{"compound": "In₄Al₃P₃As₄", "space_group": "R3m, #160", "system": "under biaxial strain of -1% in the (0001) plane", "method": "GGA-PBEsol", "effective mass of electrons [m_e]": 0.06}
{"compound": "NaLaSn2O6", "space_group": "I-42m", "method": "r²SCAN", "E_f [eV/atom]": -2.37}
{"compound": "HfTi₃Si₂Ge₂", "space_group": "Pm, #6", "method": "GGA-PBE", "remark": "without LO-TO splitting", "highest phonon wavenumber at q = 0 (without LO–TO splitting) [cm^-1]": 382}
{"compound": "Cd3Br4Cl2", "space_group": "P-1", "method": "LDA", "average volume per atom [Å³/atom]": 26.3}
{"compound": "NbC (niobium carbide)", "space_group": "P6₃/mmc, #194", "system": "at 10 GPa", "experiment": "NbC (Fm-3m) at ambient pressure: volume 11.16 Å³/atom (diffraction)", "method": "GGA-PBE", "average volume per atom [Å³/atom]": 12.6}
{"compound": "Hf₂ZrSe₄Te₂", "space_group": "C2/m, #12", "method": "PBE+D3(BJ)", "average volume per atom [Å³/atom]": 25.9}
{"compound": "bütschliite K₂CaC₂O₆", "method": "HSE06@PBE", "theoretical minimum direct band gap [eV]": 6.148}
{"compound": "Na₆CSe", "space_group": "P-6m2, #187", "method": "GGA-PBE", "E_f [eV/atom]": 0.12}
{"compound": "CoFeF₄ (cobalt iron fluoride)", "space_group": "Cmmm, #65", "method": "SevenNet-0 (machine-learned potential)", "remark": "without LO-TO splitting", "highest phonon wavenumber at q = 0 (without LO–TO splitting) [cm^-1]": 454}
{"compound": "Al₂PAs", "space_group": "P3m1, #156", "system": "under biaxial strain of -0.75% in the (0001) plane", "method": "r²SCAN", "εs": 9.8}
{"compound": "CaPbTi₂O₆ (calcium lead titanium oxide)", "space_group": "P4/mmm, #123", "method": "LDA", "remark": "doubtful: it includes the strain energy of another functional's geometry", "E_f [eV/atom]": -3.08}
{"compound": "Cu2ZnSnO4", "space_group": "P4mm", "system": "at 2 GPa", "method": "PBE+D3(BJ)", "theoretical band gap [eV]": 0.00}
{"compound": "intermetallic Ti₂GaAl", "space_group": "Cmmm, #65", "system": "under biaxial strain of -1.5% in the (100) plane", "method": "GGA-PBEsol", "average volume per atom [Å³/atom]": 15.2}
{"compound": "cubic HfO₂", "space_group": "Fm-3m, #225", "experiment": "volume 11.15 Å³/atom (diffraction)", "method": "PET-OMAD-S (machine-learned potential)", "average volume per atom [Å³/atom]": 10.6}
{"compound": "CdGeN₂", "space_group": "P3m1, #156", "method": "MACE-MPA-0 (machine-learned potential)", "B0 [GPa]": 118}
{"compound": "Sb₂Se₃", "system": "nanosheet", "method": "SevenNet-l3i5 (machine-learned potential)", "E_f [eV/atom]": -0.26}
{"compound": "NiIBr", "system": "nanosheet, biaxially strained in plane by +4%", "method": "MACE-MPA-0+D3(BJ) (machine-learned potential)", "energy difference ΔE with respect to the unstrained lattice [meV/atom]": 20.45, "average in-plane stress (tensile positive) [N/m]": 1.819}
{"compound": "CdZnS₂ (cadmium zinc sulfide)", "space_group": "P3m1, #156", "system": "under biaxial strain of +1.5% in the (0001) plane", "method": "PET-MAD-S 1.6 (machine-learned potential)", "average volume per atom [Å³/atom]": 22.8}
{"compound": "SnSiO₄", "space_group": "F-43m, #216", "method": "SevenNet-l3i5+D3(BJ) (machine-learned potential)", "E_f [eV/atom]": -1.97}
{"compound": "Fe₂O₃ (iron oxide)", "space_group": "R-3c, #167", "system": "under biaxial strain of -1.5% in the (0001) plane", "experiment": "unstrained Fe2O3 (C2/c): volume 10.07 Å³/atom (293 K, diffraction)", "method": "rigid-ion Morse (force field)", "average volume per atom [Å³/atom]": 9.3}
{"compound": "SnGeSi6", "space_group": "P-42m", "system": "at 2 GPa", "method": "LDA", "average volume per atom [Å³/atom]": 21.0}
{"compound": "WHf₃Se₅Te₃", "space_group": "P3m1, #156", "system": "in the unit cell of WMo₃Se₅Te₃", "method": "HSE06", "theoretical band gap [eV]": 0.00}
{"compound": "KNbO3", "space_group": "Pm-3m", "method": "GW (G₀W₀@PBEsol)", "theoretical minimum direct band gap [eV]": 3.294}
{"compound": "TiO₂-II", "space_group": "Pbcn, #60", "system": "under biaxial strain of -3% in the (010) plane", "method": "GGA-PBE", "maximum first-shell bond length around oxygen [Å]": 2.137, "ε⊥ (normal to the (010) plane) [%]": 3.311}
{"compound": "BaPbZr₂O₆ (barium lead zirconium oxide)", "space_group": "Pmm2, #25", "method": "PW91", "remark": "without LO-TO splitting", "highest phonon wavenumber at q = 0 (without LO–TO splitting) [cm^-1]": 703}
{"compound": "PX-phase PbTiO₃", "method": "PBE0", "theoretical minimum direct band gap [eV]": 4.413}
{"compound": "Ca2NI", "space_group": "R-3m", "method": "HSE06@PBE", "theoretical minimum direct band gap [eV]": 3.590}
{"compound": "LiBiTi₂O₆ (lithium bismuth titanium oxide)", "space_group": "R3, #146", "system": "under biaxial strain of +3% in the (0001) plane", "method": "GGA-PBE", "effective mass of electrons [m_e]": 0.85}
{"compound": "W₂Se₃S", "system": "nanosheet, biaxially strained in plane by -1%", "method": "HSE06@PBE", "theoretical minimum direct band gap [eV]": 2.146}
{"compound": "Cu₂O (copper oxide)", "space_group": "Pn-3m, #224", "experiment": "band gap 2.2 eV (direct)", "method": "HSE06", "theoretical minimum direct band gap [eV]": 2.070}
{"compound": "Mo₂SSe₃", "system": "nanosheet, biaxially strained in plane by +2.25%", "method": "CHGNet 0.3.0 (machine-learned potential)", "remark": "without LO-TO splitting", "highest phonon wavenumber at q = 0 (without LO–TO splitting) [cm^-1]": 341}
{"compound": "InGaAl₂P₄ (indium gallium aluminum phosphide)", "space_group": "P3m1, #156", "system": "under biaxial strain of +3% in the (0001) plane", "method": "PW91", "average volume per atom [Å³/atom]": 23.3}